Simulation summary

formula  symmetry  case  observed  theory  remark  result
RuAs4  P21/c  -  -  PBEsol  doubtful: the gap is so narrow that the bands may be crossed or inverted  computed band-gap energy 0.05 eV
ScBi₂AlO₆  #146  -  -  LAK  -  computed largest eigenvalue gap in the neighborhood of the Fermi level 3.542 eV; computed E$_{gap}$ (HOMO-LUMO) 3.542 eV
Ga2TeS  R3m  -  -  r2SCAN+D3(BJ)  -  atomic volume 25.8 Å³/atom
monoclinic Hf$_2$N$_6$Ti$_3$Zr  P2/m, #10  -  -  rSCAN  -  electronic DOS in a window of about ±0.4 eV centered on the Fermi energy 0.422 states/eV per atom
rock-salt InN  -  -  InN (P63mc): formation enthalpy = -4.8 kcal/mol (298 K)  LDA  doubtful: it includes the strain energy of another functional's geometry  ΔE$_f$ 0.02 eV/atom
ZnSiN2  R-3m  neutral Si vacancy, 28-atom cell, from the pure elements  -  PBEsol  -  formation energy 7.57 eV
Zr2OsCu  P4/mmm  (110) surface, 9.2 Å film  -  PBEsol  doubtful: it includes the strain energy of another functional's geometry  E$_{surf}$ 1.86 J/m^2
L10 FePd(110) surface  -  9.4-Å-thick slab  -  PBEsol  -  mean nearest-neighbour distance 2.576 angstrom; distance between the top and bottom atomic planes of the slab 7.578 angstrom; min. internuclear distance 2.533 angstrom
trigonal Al$_2$NP  P3m1, #156  neutral nitrogen-on-phosphorus antisite defect, supercell of 36 atoms  -  PBEsol  -  average outward breathing displacement of the defect's nearest neighbours -0.303 angstrom; maximum change in position of a host atom 0.385 angstrom
Hf2Zr3CN4  Cm  -  -  optB88-vdW  -  electronic DOS in a window of about ±0.4 eV centered on the Fermi energy 0.297 states/eV per atom
WSe2  -  sheet  -  PBEsol  -  length of lattice vector a 3.272 angstrom; mean nearest-neighbour distance 2.525 angstrom; thickness d from the bottommost to the topmost atom 3.351 angstrom; mean nearest-neighbour (NN) distance of selenium for a coordination number of 3 2.525 angstrom
hexagonal S$_2$W  P6$_3$/mmc, #194  two-dimensional crystal, N = 2 layers  S2W (P63/mmc): smallest direct gap = 1.97 eV (roughly, as the A exciton's energy, at an unstated temperature, by spectroscopic ellipsometry, on exfoliated multilayer flakes)  HSE06@PBE  -  computed min. direct gap 2.425 eV
NbS$_4$Se$_4$V$_3$  -  two-dimensional crystal  -  PBE  doubtful  vacuum work function 5.43 eV
monoclinic AlGa$_5$N$_6$  Cm, #8  phosphorus substitutional on nitrogen (site 3 of 6), 1-in-18 replacement  -  SevenNet-l3i5 (machine-learned potential)  -  substitution energy E$_{sub}$ 3.00 eV
orthorhombic BN  Fmm2, #42  two-dimensional crystal, N = 2 layers  -  HSE06@PBE  -  IP 6.56 eV
trigonal Co$_3$Si$_4$V$_2$  P$\bar{3}$m1, #164  neutral native silicon interstitial, 36-atom supercell, referenced to the pure elements  -  PET-OMat-S (machine-learned potential)  -  formation energy -1.75 eV
gamma-InSe  -  two-dimensional crystal, 1-layer  -  rev-vdW-DF2  -  harmonic average of the effective mass of holes over crystal directions 3.753 mₑ
wurtzite ZnS  P63mc  (11-20) surface, 3.8 Å film  -  MACE-MPA-0 (machine-learned potential)  -  E$_{surf}$ 0.30 J/m^2
tetragonal NbSi$_4$W(001) surface  I4$_1$/amd, #141  4.0-Å-thick slab  -  PET-MAD-S 1.6 (machine-learned potential)  -  E$_{surf}$ 1.95 J/m^2
Li2Sn5  P4/mbm  -  -  PBEsol  -  electronic DOS in a window of about ±0.4 eV centered on the Fermi energy 0.334 states/eV per atom
trigonal CGe$_2$Si$_3$(11$\bar{2}$0) surface  P3m1, #156  5.5-Å-thick slab  -  PBE  -  electronic DOS in a window of about ±0.2 eV centered on the Fermi energy 0.402 states/eV per atom
cubic K$_2$O$_3$Sn$_2$  I2$_1$3, #199  bismuth substitutional on tin, 1-in-8 replacement  -  LDA  doubtful: it includes the strain energy of another functional's geometry  substitution energy E$_{sub}$ 1.86 eV
trigonal InN$_2$Sc  P3m1, #156  titanium substitutional on indium, 11.1% Ti-doped  -  r²SCAN  -  computed largest eigenvalue gap in the neighborhood of the Fermi level 1.984 eV; computed E$_{gap}$ (HOMO-LUMO) 0.000 eV
rhombohedral GeO$_4$Zn$_3$(11$\bar{2}$0) surface  R3m, #160  6.8-Å-thick slab  -  PBE  -  IP 5.28 eV
rhombohedral AlRu  R$\bar{3}$m, #166  +1% biaxial strain in the (111) plane  -  r²SCAN  -  electronic DOS in a window of about ±0.4 eV centered on the Fermi energy 0.710 states/eV per atom
beta-O$_2$Sb(001) surface  C2/c, #15  6.5-Å-thick slab  -  WC  -  vacuum work function 4.98 eV
orthorhombic Al$_8$Cu$_6$IrRu  Cmmm, #65  -  -  PBEsol  -  electronic DOS in a window of about ±0.4 eV centered on the Fermi energy 0.296 states/eV per atom
triclinic O$_2$Si  P1, #1  neutral fluorine interstitial defect, supercell of 24 atoms  -  PBEsol  -  maximum change in position of a host atom 1.258 angstrom
rhombohedral AgMg  R$\bar{3}$m, #166  -  AgMg (B2, Pm-3m): formation enthalpy = -37.6 kJ/mol  PBE  doubtful: it includes the strain energy of another functional's geometry  ΔE$_f$ -0.09 eV/atom
Cu  -  slab cut parallel to the (111) plane, t ≈ 8 Å, outermost Cu atoms replaced with Co  -  PBEsol  -  mean nearest-neighbour distance 2.503 angstrom; thickness d from the bottommost to the topmost atom 6.155 angstrom; substituent–host nearest-neighbor distance in the film 2.503 angstrom
rhombohedral As$_3$In$_4$N(11$\bar{2}$0) surface  R3m, #160  6.1-Å-thick slab  -  LDA  -  mean nearest-neighbour distance 2.411 angstrom; distance between the top and bottom atomic planes of the slab 4.875 angstrom; min. internuclear distance 2.060 angstrom
CdZnS2  P3m1  -  -  PBEsol  -  length of lattice vector a 3.937 angstrom; unit-cell parameter c 13.06 angstrom; density 4.581 g/cm³; mean nearest-neighbour distance 2.389 angstrom; min. internuclear distance 2.314 angstrom